Computed values

Bi2Ge3O9 (P6_3/m) by r²SCAN → bulk modulus B0 50 GPa
BiSeI (Pnma) by PBE+D3 → mean atomic volume 31.9 Å³ per atom [experiment: volume 32.34 Å³/atom (293 K, diffraction)]
UN (Fm-3m) by vdW-DF3-opt2 → m_spin(U) 1.04 μ_B [experiment: ordered moment 0.75 μB (NaCl type, for U, 0 K, neutron diffraction)]
Hf3Si2 (P4/mbm) by AM05 → lattice parameter a 6.979 Å, lattice parameter c 3.597 Å [experiment: a = 6.982 Å (powder, Debye-Scherrer X-ray diffraction)]
CdI2-type MnI2 by r²SCAN → ΔEf -0.84 eV atom⁻¹ [experiment: formation enthalpy -59.3 kcal/mol (298 K)]
MoB-type WB by vdW-DF-cx → elastic constant C33 603 GPa, elastic constant C44 230 GPa, elastic constant C66 263 GPa
cubic Laves phase HfCo2 by HSEsol → ΔEf -0.16 eV atom⁻¹ [experiment: formation enthalpy -118.2 kJ/mol (298 K, direct synthesis calorimetry)]
Mn2O3 (Pbca) by r2SCANh → calculated Eg 1.58 eV [experiment: Mn2O3 (ζ, perovskite, P-1): band gap 0.45 eV (direct)]
ZnAl2O4 spinel by HSE → ΔEf -2.76 eV atom⁻¹ [experiment: formation enthalpy -493.6 kcal/mol, or -3.058 eV/atom (gahnite, 298 K)]
CoGa2O4 (Imma) by r2SCAN0 (remark: in its own antiferromagnetic order) → net spin moment 0.00 μ_B/atom
CoPt3 (Pm-3m) by AM05 → mean atomic volume 14.0 Å³ per atom [experiment: volume 14.06 Å³/atom (diffraction)]
post-perovskite CaIrO3 by vdW-DF3-opt2 → lattice parameter a 3.183 Å, cell parameter along the b axis 9.730 Å, lattice parameter c 7.285 Å [experiment: a = 3.147, b = 9.866, c = 7.302 Å (diffraction, on the paper's own axes)]